DFT results

cubic perovskite sodium tantalate, under an applied pressure of 8 GPa | WC | theoretical direct gap E$_g$,dir: 3.095 eV; vs observed: NaTaO3 (orthorhombic, Pnma) at ambient pressure: band gap 4.1 eV (direct)
Mg$_3$SSe$_2$ (P3m1), -1.5% strain along [11-20], no Poisson relaxation | PBE | theoretical direct gap E$_g$,dir: 2.584 eV
ordered Cd$_{0.5}$Zn$_{0.5}$S (P-4m2) | TPSS | theoretical direct gap E$_g$,dir: 1.681 eV
W$_2$TeO$_9$ (Cmmm) | WC | theoretical direct gap E$_g$,dir: 1.097 eV
Li$_6$Se$_2$ClI (P4/mmm) | GW (G0W0 from PBE) | theoretical direct gap E$_g$,dir: 5.308 eV
theta-alumina, +2% uniaxial strain parallel to [001] | HSE06@PBE | theoretical direct gap E$_g$,dir: 6.758 eV; vs observed: unstrained Al2O3 (sapphire, R-3c): band gap 8.86 eV (perpendicular orientation)
AlB$_5$N$_6$ (Cm) | PBEsol | theoretical direct gap E$_g$,dir: 5.528 eV
ordered Mg$_{0.4}$Zn$_{0.6}$O (I-4m2) | vdW-DF-cx | theoretical direct gap E$_g$,dir: 1.511 eV; vs observed: Mg0.4Zn0.6O (alloy, wurtzite, P63mc): optical gap 4.35 eV (film, 298 K, direct-gap plot, excitonic edge, barrier layer, optical transmittance)
SnCd$_2$SiN$_4$ (Pc) | HSE06@PBE | theoretical direct gap E$_g$,dir: 1.601 eV
Ge$_2$HfSiN$_4$O$_2$ (P1), +1% uniaxial strain parallel to [010] | GW (G0W0 from PBE) | theoretical direct gap E$_g$,dir: 4.572 eV
CdHgZnS3 (Imm2), +4.5% shear strain between [001] and [100] | PBE | theoretical direct gap E$_g$,dir: 0.553 eV
MoWS$_3$Se (P3m1), -3% (0001) biaxial strain | GLLB-SC | theoretical direct gap E$_g$,dir: 1.901 eV
alpha-boron (R-3m), shear strain of +1.2% between the [1-100] and [0001] directions | GW (G0W0 from PBE) | theoretical direct gap E$_g$,dir: 2.252 eV; vs observed: B (amorphous): smallest direct gap 1.38 eV (film, from spectral dependence of imaginary permittivity, optical constants)
GaInPAs (P3m1), +2.4% biaxial strain parallel to (0001), zero out-of-plane strain | HSE06 | theoretical direct gap E$_g$,dir: 0.471 eV
sodium bifluoride (NaHF$_2$) (R-3m) | LDA | theoretical direct gap E$_g$,dir: 6.644 eV
As2S3, sheet | HSE06@PBE | theoretical direct gap E$_g$,dir: 1.720 eV
ZnBeSeTe (P3m1) | RPBE | theoretical direct gap E$_g$,dir: 1.196 eV
AlYB$_2$N$_4$ (R3m) | SCAN | theoretical direct gap E$_g$,dir: 2.236 eV
wurtzite-derived zinc silicon nitride | PBEsol | theoretical direct gap E$_g$,dir: 3.610 eV
zinc oxide (ZnO) (P4$_2$/mnm), under an applied pressure of 4.5 GPa | r2SCAN | theoretical direct gap E$_g$,dir: 1.256 eV; vs observed: ZnO (adamantine, P63mc) at ambient pressure: band gap 3.3 eV (300 K)
TaSbO$_5$ (Pm) | HSE06@PBE | theoretical direct gap E$_g$,dir: 4.005 eV
KTaO3 (Pm-3m), +1.6% biaxial strain in the (001) plane | rSCAN | theoretical direct gap E$_g$,dir: 2.786 eV; vs observed: unstrained KTaO3 (Pm-3m): smallest direct gap 4.15 eV (295 K, spectroscopic ellipsometry)
WSSe (P-6m2), +4.5% (0001) biaxial strain | PBE0@PBE | theoretical direct gap E$_g$,dir: 2.047 eV; vs observed: WSSe (alloy, P63/mmc): optical gap 1.77 eV (1 layer, micro-photoluminescence peak)
sodium hexafluoroantimonate (NaSbF$_6$) (Fm-3m) | GW (G0W0 from PBE) | theoretical direct gap E$_g$,dir: 9.960 eV
epsilon-FeSi (P213) | PBEsol (remark: doubtful: the gap is so narrow that the bands may be crossed or inverted) | theoretical direct gap E$_g$,dir: 0.153 eV; vs observed: smallest direct gap 0.08 eV (single crystal, 4.2 K, infrared reflectivity and THz spectroscopy)
CsPbBrCl2 (P4/mmm), +2.25% uniaxial strain along [001], other dimensions held | GW (G0W0 from PBE) | theoretical direct gap E$_g$,dir: 2.739 eV; vs observed: unstrained CsPbBrCl2 (alloy, Pnma): band gap 2.88 eV
ordered W$_{0.75}$Mo$_{0.25}$O$_3$ (P4), -3.6% (100) biaxial strain | HSE06@PBE | theoretical direct gap E$_g$,dir: 2.386 eV
M'-yttrium tantalate (P2/c), initial space group Pc | HSE06@PBE | theoretical direct gap E$_g$,dir: 6.371 eV; vs observed: YTaO4 (C2/c): band gap 5.0 eV (transmittance)
ordered Sn$_{0.2}$Si$_{0.3}$Ge$_{0.5}$ (C2) | PBE | theoretical direct gap E$_g$,dir: 0.702 eV
rock-salt silver iodide, +0.8% (001) biaxial strain | HSE06@PBE | theoretical direct gap E$_g$,dir: 3.520 eV; vs observed: unstrained AgI (wurtzite, P63mc): band gap 2.8 eV (300 K)
Al$_2$LuLaO$_6$ (I-42m) | HSEsol | theoretical direct gap E$_g$,dir: 5.305 eV
CdPbSSe (P6$_3$mc), -2.25% uniaxial strain parallel to [0001] | WC | theoretical direct gap E$_g$,dir: 1.069 eV